First-principles data

* Ag1 Cd1 Ga1 Se3 in Cm, on the lattice of AgCdInSe3: PET-OMat-S (machine-learned potential) (remark: without LO-TO splitting) highest Γ-point phonon frequency 224 cm-1
* Ca4 Li2 N1 P1 Se2 in I4/mmm: SCAN+rVV10 computed electronic band gap 1.60 eV
* PdPbF6 in R-3m: r2SCAN meta-GGA formation energy -1.90 eV per atom
* NaAgLiRhH6 in P3m1: PET-OMat-S (machine-learned potential) mean atomic volume 12.1 Å^3/atom
* Ba4 Br1 Sb1 Te2 in I4/mmm: HSE06 hybrid DFT mean atomic volume 43.1 Å^3/atom
* Mo6RuCo in Pm-3, on the lattice of V6RuCo: HISS (remark: doubtful) D(E) averaged from about 0.2 eV below to about 0.2 eV above E_F 0.669 states/eV per atom
* W5Nb3 in P-4m2: r2SCAN meta-GGA mean atomic volume 17.0 Å^3/atom
* ZrO2 in P42/nmc, +2% uniaxial strain along [100]: r2SCAN meta-GGA mean atomic volume 11.4 Å^3/atom; vs expt.: unstrained ZrO2 (P42/nmc): volume = 11.13 Å³/atom (diffraction)
* Ca6 S1 Se3 Te2 in C2/m: DFT-LDA (remark: doubtful: it includes the strain energy of another functional's geometry) energy of mixing ΔE_mix (reference states: Ca2SeTe and Ca2SeS, both in space group R-3m) 18.98 meV/atom
* S1 Se2 Te1 Zn4 in Cm: SevenNet-0 (machine-learned potential) Voigt–Reuss–Hill shear modulus 19.18 GPa, Hill-averaged Young's modulus 51.63 GPa, Poisson's ratio from the Hill-averaged bulk and shear moduli 0.346, longitudinal wave speed c_L in a polycrystal 4.048 km/s, speed of sound (shear waves, polycrystal) 1.963 km/s, elastic Debye temperature θ_D 227.2 K
* stannite Ag2CdSnS4: MS0 computed electronic band gap 0.55 eV
* Cu1 Nb2 O1 S5 in P1: r2SCAN meta-GGA lattice parameter a 4.940 angstrom, cell parameter along the b axis 6.038 angstrom, c lattice constant 7.493 angstrom, density 3.683 g/cc, mean NN distance 2.164 angstrom, longest O bond length in the first coordination shell 2.043 angstrom